Calculations on Cs3AlP2 (space group P21/c) with r²SCAN+rVV10 yield a conduction-band effective mass of 0.41 m₀.

Calculations on RbCaCuF6 (space group Imma) with DFT (r2SCAN) yield a conduction-band effective mass of 4.90 m₀.

Calculations on ordered K0.5Na0.5TlI2 (space group P2/m) with r²SCAN+rVV10 yield a conduction-band effective mass of 0.56 m₀.

With DFT (r2SCAN), we obtain for Fr3PtO4 (space group I4/mmm) a conduction-band effective mass of 4.30 m₀.

In the lab, CuInS2 (I-42d) shows an electron mass of 0.16 m_e. With DFT (r2SCAN), we obtain for CuInS2 (space group R3m) a conduction-band effective mass of 0.12 m₀.

Calculations on RaAu2O4 (space group I41/a) with DFT (r2SCAN) yield a conduction-band effective mass of 8.20 m₀.

With DFT (r2SCAN), we obtain for SrTiGeO5 (space group P21/c) a conduction-band effective mass of 1.60 m₀.

With r²SCAN+rVV10, we obtain for C2H10Ga2Ge4N2O12 (space group P-1) a conduction-band effective mass of 0.58 m₀.

Calculations on SnB4S7 (space group Pmn21) with DFT (r2SCAN) yield a conduction-band effective mass of 0.68 m₀.

With r²SCAN+rVV10, we obtain for Sr2HgO2At2 (space group C2/m) a conduction-band effective mass of 0.33 m₀.

With DFT (r2SCAN), we obtain for FrTcF8 (space group P4/nmm) a conduction-band effective mass of 12.00 m₀.

With DFT (r2SCAN), we obtain for weberite-type Gd3NbO7 (space group Cmcm) a conduction-band effective mass of 1.90 m₀.

Calculations on Rb3TlW2S8 (space group P-3m1) with r²SCAN+rVV10 yield a conduction-band effective mass of 1.20 m₀.

With DFT (r2SCAN), we obtain for GaVO4 (space group Pnc2) a conduction-band effective mass of 4.90 m₀.

Calculations on Co(OH)2 (space group C2/m) with r²SCAN+U+rVV10 yield a conduction-band effective mass of 0.44 m₀.

With r²SCAN+rVV10, we obtain for K2MoS4 (space group Pnma) a conduction-band effective mass of 1.00 m₀.

Calculations on C14H14Br2N6O (space group P-1) with r²SCAN+rVV10 yield a conduction-band effective mass of 16.00 m₀.

With DFT (r2SCAN), we obtain for Li2MgUS4 (space group P2/m) a conduction-band effective mass of 3.10 m₀.

With DFT (r2SCAN), we obtain for Li8Sb2Se (space group Immm) a conduction-band effective mass of 0.44 m₀.

With r²SCAN+rVV10, we obtain for CsAgZn2Cl6 (space group C2/c) a conduction-band effective mass of 0.41 m₀.

With r²SCAN+rVV10, we obtain for RbTlSiTe2S (space group C2/m) a conduction-band effective mass of 0.76 m₀.

Calculations on KBa3US6 (space group R-3c) with r²SCAN+rVV10 yield a conduction-band effective mass of 4.00 m₀.

Calculations on RaBAsO5 (space group P3121) with DFT (r2SCAN) yield a conduction-band effective mass of 0.47 m₀.

With DFT (r2SCAN), we obtain for Sr4Th3ZrN8 (space group R-3m) a conduction-band effective mass of 0.45 m₀.